{"formula": "BaHfMoO6", "sg": "F-43m", "xc": "PET-MAD-S 1.6 (machine-learned potential)", "lowest ω_opt(Γ) (< 0 if imaginary) [cm^-1]": 76.70}
{"formula": "Nb3WSe8", "sg": "Imm2", "xc": "GFN1-xTB (tight binding)", "remark": "doubtful: this method may have relaxed the cell to another structure than the given one", "lowest ω_opt(Γ) (< 0 if imaginary) [cm^-1]": -48.49}
{"formula": "CsNaSe", "sg": "P4/nmm", "xc": "GGA-PBE", "lowest ω_opt(Γ) (< 0 if imaginary) [cm^-1]": 47.94, "average high-frequency dielectric constant": 4.100, "n_∞ (orientational average)": 2.025, "n_e − n_o": -0.016}
{"formula": "Ge2Si", "sg": "I-4m2", "case": "(001)-plane biaxial strain: +2%", "xc": "MACE-MPA-0 (machine-learned potential)", "lowest ω_opt(Γ) (< 0 if imaginary) [cm^-1]": 90.24}
{"formula": "zinc-blende AlP", "sg": "F-43m", "case": "uniaxial strain ε = +1.6% along [110]", "xc": "GGA-PBEsol", "lowest ω_opt(Γ) (< 0 if imaginary) [cm^-1]": 429.4, "average high-frequency dielectric constant": 8.357, "n_∞ (orientational average)": 2.891, "lab value": "unstrained AlP (F-43m): electronic permittivity = 7.54; unstrained AlP (zincblende, F-43m): refractive index = 3 (at 500 nm)"}
{"formula": "tetragonal Si2W", "sg": "I4/mmm", "case": "-3% strain along the [100] axis, no transverse cell relaxation", "xc": "MACE-MPA-0 (machine-learned potential)", "lowest ω_opt(Γ) (< 0 if imaginary) [cm^-1]": 259.2}
{"formula": "RbBC7", "sg": "Amm2", "xc": "PET-OMAD-S (machine-learned potential)", "lowest ω_opt(Γ) (< 0 if imaginary) [cm^-1]": 58.75}
{"formula": "Co2P", "sg": "Fm-3m", "case": "(001)-plane biaxial strain: +1.5%", "xc": "PET-OMat-S (machine-learned potential)", "lowest ω_opt(Γ) (< 0 if imaginary) [cm^-1]": 270.2}
{"formula": "CdPb3SeTe3", "sg": "Pmmm", "xc": "GFN1-xTB (tight binding)", "lowest ω_opt(Γ) (< 0 if imaginary) [cm^-1]": -75.29}
{"formula": "AlRhTi2", "sg": "P4/mmm", "xc": "PET-OMat-S (machine-learned potential)", "lowest ω_opt(Γ) (< 0 if imaginary) [cm^-1]": 151.7}
{"formula": "W3Ti4MoSi8", "sg": "Pm", "xc": "SevenNet-l3i5 (machine-learned potential)", "lowest ω_opt(Γ) (< 0 if imaginary) [cm^-1]": 80.62}
{"formula": "beta-GaS", "sg": "P63/mmc", "xc": "PET-OMAD-S+D3(BJ) (machine-learned potential)", "lowest ω_opt(Γ) (< 0 if imaginary) [cm^-1]": 27.54}
{"formula": "Cd2Sb2Sr", "sg": "P-3m1", "xc": "SevenNet-l3i5 (machine-learned potential)", "lowest ω_opt(Γ) (< 0 if imaginary) [cm^-1]": 38.10}
{"formula": "C5NbSi4", "sg": "I-4m2", "xc": "PET-OMat-S (machine-learned potential)", "lowest ω_opt(Γ) (< 0 if imaginary) [cm^-1]": 121.6}
{"formula": "RuCoIrSi6", "sg": "P3m1", "xc": "PET-OMat-S (machine-learned potential)", "lowest ω_opt(Γ) (< 0 if imaginary) [cm^-1]": 74.63}
{"formula": "Mg3O4Zn", "sg": "C2/m", "xc": "GGA-PBEsol", "lowest ω_opt(Γ) (< 0 if imaginary) [cm^-1]": 152.5, "average high-frequency dielectric constant": 3.595, "n_∞ (orientational average)": 1.896}
{"formula": "InS2Tl-II", "xc": "GGA-PBEsol", "lowest ω_opt(Γ) (< 0 if imaginary) [cm^-1]": 46.22}
{"formula": "ZrTiO4", "sg": "I-4m2", "case": "+2% biaxial strain in the (001) plane", "xc": "GGA-PBE", "lowest ω_opt(Γ) (< 0 if imaginary) [cm^-1]": -232.8, "average high-frequency dielectric constant": 5.639}
{"formula": "Sc2PtPd", "sg": "Fm-3m", "xc": "PET-OMAD-S (machine-learned potential)", "lowest ω_opt(Γ) (< 0 if imaginary) [cm^-1]": 69.35}
{"formula": "CoFe", "sg": "P-6m2", "case": "(0001)-plane biaxial strain: -1.5%", "xc": "SevenNet-l3i5 (machine-learned potential)", "lowest ω_opt(Γ) (< 0 if imaginary) [cm^-1]": 134.2}
{"formula": "HLiO", "sg": "R3m", "case": "uniaxial strain ε = -4.5% along [0001]", "xc": "r²SCAN", "lowest ω_opt(Γ) (< 0 if imaginary) [cm^-1]": 363.0, "average high-frequency dielectric constant": 2.445}
{"formula": "Sr3HfSnO7", "sg": "I4mm", "xc": "CHGNet 0.3.0 (machine-learned potential)", "lowest ω_opt(Γ) (< 0 if imaginary) [cm^-1]": -100.2}
{"formula": "wurtzite InN", "sg": "P6_3mc", "case": "(0001)-plane biaxial strain: +1%", "xc": "GFN1-xTB (tight binding)", "lowest ω_opt(Γ) (< 0 if imaginary) [cm^-1]": 67.57}
{"formula": "GeSn", "sg": "P6_3mc", "xc": "PET-OMat-S (machine-learned potential)", "lowest ω_opt(Γ) (< 0 if imaginary) [cm^-1]": 28.79}